Calculations on rutile-type NiF2 with LDA yield a volume of 10.3 Å3/atom. In experiments on it, the volume is 11.11 Å³/atom (diffraction). Calculations on Fe2CoNi (space group P2/m) (-1.6% biaxial strain in the (100) plane) with GGA-PBE yield a net spin moment of 1.90 μ_B/atom. With GGA-PBE, we obtain for NaGa4 (space group I4/mmm) (-2.4% biaxial strain in the (001) plane) (remark: without LO-TO splitting) a top zone-centre optical mode of 230 1/cm. With GGA-PBE, we obtain for KNaNiF4 (space group Fmm2) (-1.5% biaxial strain in the (001) plane) a maximum local spin moment of 1.576 μB, a strain energy of 2.850 meV atom⁻¹ and a ⟨σ_∥⟩ (tension positive) of -1.786 GPa. With MS2, we obtain for RbMgNdHg (space group F-43m) (remark: not the ground state) a net spin moment of 1.10 μ_B/atom. Calculations on a 2D sheet of VSnS2Se2 (+1.5% uniaxial strain in its plane, at right angles to a shortest lattice vector) with GGA-PBE yield a near-Fermi-level density of states (DOS, window half-width ≈ 0.2 eV) of 0.507 states/eV per atom, a DOS spin polarization near E_F of 60.14 %, a maximum local spin moment of 0.913 μB, a strain energy of 1.499 meV atom⁻¹ and a 2D uniaxial stress σ (positive in tension) of 0.931 N/m. With LDA (VWN), we obtain for Ti3Nb2Cu5 (space group P3m1) a near-Fermi-level density of states (DOS, window half-width ≈ 0.2 eV) of 0.996 states/eV per atom. Calculations on α-cristobalite SiO2 (space group P41212) with GGA-PBE yield a formation energy per atom of -2.70 eV atom⁻¹. Experimentally, SiO2 (P41212) has a formation enthalpy of -904.55 kJ/mol (low cristobalite (α), 298 K). With GGA-PBEsol, we obtain for NaHZnSiO4 (space group P212121) (+0.75% biaxial strain in the (100) plane) a cell length a of 5.138 angstrom, a cell length b of 7.716 angstrom, a lattice parameter c of 9.405 angstrom, a density ρ of 3.232 g/cm³, a ⟨d_NN⟩ of 1.606 angstrom and a shortest bond length from Na to its first coordination sphere of 2.441 angstrom. Calculations on GeSi9 (space group R3m) (+3% biaxial strain in the (0001) plane, other dimensions held) with LDA yield an electron effective mass of 0.28 m_e. With revPBE, we obtain for KLaSn2O6 (space group I-42m) (remark: doubtful: it includes the strain energy of another functional's geometry) a formation energy per atom of -1.91 eV atom⁻¹. With PET-MAD-S 1.6 (machine-learned potential), we obtain for Cs3BiSbBr9 (space group P3m1) (+1.12% shear strain between [11-20] and [1-100]) a strain energy of 0.073 meV atom⁻¹ and a shearing stress of 0.064 GPa. Calculations on MgCd2ZnTe4 (space group Cm) (-2% biaxial strain in the (001) plane) with PET-OMAD-S (machine-learned potential) yield a strain energy of 4.318 meV atom⁻¹ and a ⟨σ_∥⟩ (tension positive) of -1.070 GPa. Calculations on B2 NiMn (space group Pm-3m) (+3% shear strain between [001] and [110]) with WC yield a net spin moment of 2.17 μ_B/atom. With GGA-PBE, we obtain for L10 NiCu a bulk resistivity × MFP, c direction of 9.289 10⁻¹⁶ Ω m². Calculations on GeF2 (space group Pnma) with GGA-PBE yield a density ρ of 3.619 g/cm³, a ⟨d_NN⟩ of 1.962 angstrom, a cell length a of 6.793 angstrom, a cell length b of 3.488 angstrom, a lattice parameter c of 8.570 angstrom and a ⟨d_NN⟩ (Ge site, 7-fold coordination) of 2.529 angstrom. When GeF2 (orthorhombic, P212121) is measured, the density is 3.64 g/cm³ (298 K).